Computed values

Calculations on LaYSc2O6 (P4/mmm) with SevenNet-l3i5 (machine-learned potential) yield a V/N of 13.3 Å³ per atom.
With GGA-PBE, we obtain for In6NP3Sb2 (P3m1) (uniaxial strain ε = -2.4% along [1-100]) a V/N of 27.4 Å³ per atom.
Calculations on Zr2VNb2N5 (R3m) with PET-OMAD-S (machine-learned potential) yield a V/N of 10.6 Å³ per atom.
With CHGNet 0.3.0 (machine-learned potential), we obtain for Rb2GeSe3 (C2/m) (uniaxial strain ε = -0.8% along [001]) a V/N of 36.7 Å³ per atom. Experimentally, unstrained Rb2GeSe3 (C2/m) has a volume of 33.99 Å³/atom (diffraction).
Calculations on C16 Al2Cu with r2SCAN meta-GGA yield a V/N of 14.4 Å³ per atom. As measured, it has a volume of 14.96 Å³/atom (diffraction).
Calculations on VNiSi (F-43m) with r2SCAN meta-GGA yield a V/N of 13.5 Å³ per atom.
Calculations on IrRh (P-3m1) with GGA-PBEsol yield a V/N of 13.9 Å³ per atom.
Calculations on InAl5N5Sb (P3m1) (-2% biaxial strain in the (0001) plane) with r2SCAN meta-GGA yield a V/N of 13.5 Å³ per atom.
With vdW-DF, we obtain for LaAlO3 (I4/mcm) a V/N of 11.5 Å³ per atom. As measured, LaAlO3 (Pm-3m) has a volume of 11.08 Å³/atom (diffraction).
With GGA-PBEsol, we obtain for PtNi5Ge2Si4 (Pm) a V/N of 12.4 Å³ per atom.
Calculations on Pb7SeTe6 (C2/m) (+1.6% biaxial strain parallel to (001)) with PET-OMat-S (machine-learned potential) yield a V/N of 35.2 Å³ per atom.
Calculations on ordered Hf0.2Zr0.8N (R-3m) (+1% biaxial strain parallel to (0001)) with PET-OMat-S (machine-learned potential) yield a V/N of 12.2 Å³ per atom.